First-principles data

PET-OMat-S (machine-learned potential) run on Pt2Ni3Al5 (space group P2/m) finished: volume = 13.1 Å³/atom
PET-OMat-S+D3(BJ) (machine-learned potential) run on C₆H₆N₄O₂ (space group P1̄, triclinic), pressurized to 4 GPa finished: volume = 7.9 Å³/atom; vs lab value: C6H6N4O2 (P-1) at ambient pressure: volume 9.31 Å³/atom (153 K, diffraction)
r2SCAN+D3(BJ) run on C₄H₄TlI₃N₂ (space group P1̄, triclinic) (remark: doubtful) finished: mean electron effective mass = 1.99 m_e
HSE run on antifluorite Mg₂C finished: lattice constant a = 5.412 Å, density = 2.541 g/cm³, mean distance to the nearest neighbour = 2.343 Å, shortest distance from C to its first shell of neighbours = 2.343 Å, longest distance from C to its first shell of neighbours = 2.343 Å; vs lab value: density 2.503 g/cm³ (cubic)
HSE run on SrTiPb₂O₆ (space group F4̄3m, cubic) finished: volume = 13.4 Å³/atom
GGA-PBEsol run on CoAg₄Cu₃ (space group P3m1, trigonal), biaxially strained by +1.5% in the (101̄0) plane finished: net magnetic moment = 0.21 μB/atom
GGA-PBEsol run on Co₂Cu₄Al (space group C2/m, monoclinic), biaxially strained by -1% in the (001) plane finished: lattice constant a = 10.39 Å, lattice constant b = 2.563 Å, lattice constant c = 6.227 Å, density = 8.460 g/cm³, mean distance to the nearest neighbour = 2.428 Å, shortest distance from Co to its first shell of neighbours = 2.369 Å
HSE run on KLuFeCl6 (space group P312) (remark: doubtful: the run may have ended in a false, metastable or unconverged electronic or spin state) finished: calculated band gap = 1.21 eV
GLLB-SC run on Mg2HgZnTe4 (space group Pm) finished: hole mass (harmonic mean over directions) = 0.219 m_e
GGA-PBEsol run on Ba₅Mg (space group Cmmm, orthorhombic) finished: volume = 50.5 Å³/atom
GGA-PBEsol run on MnHg3Se4 (space group P-43m) finished: lowest optical phonon at the zone centre (negative if imaginary) = 18.62 cm⁻¹
r²SCAN run on Nb₂GaC MAX phase finished: lattice constant a = 3.139 Å, lattice constant c = 13.53 Å, density = 7.693 g/cm³, mean distance to the nearest neighbour = 2.344 Å; vs lab value: a = 3.13 Å (H phase (Cr2AlC type)), density 7.73 g/cm³
r²SCAN run on Rb2Al2Se3S (space group Pm) finished: median energy of the optical transitions = 7.085 eV
PET-OMat-S (machine-learned potential) run on MnCo3Al2 (space group P-3m1), +3% uniaxial strain along [0001] finished: energy relative to the unstrained cell = 9.672 meV/atom, uniaxial stress, positive in tension = 8.592 GPa
HSE run on Pb₃Ge₂Sn (space group I4̄m2, tetragonal), -2.25% equibiaxial strain in (001), other strain components zero finished: calculated band gap = 0.00 eV
HSE run on Rb₂UO₄ (space group I4/mmm, tetragonal) finished: calculated smallest direct gap = 3.986 eV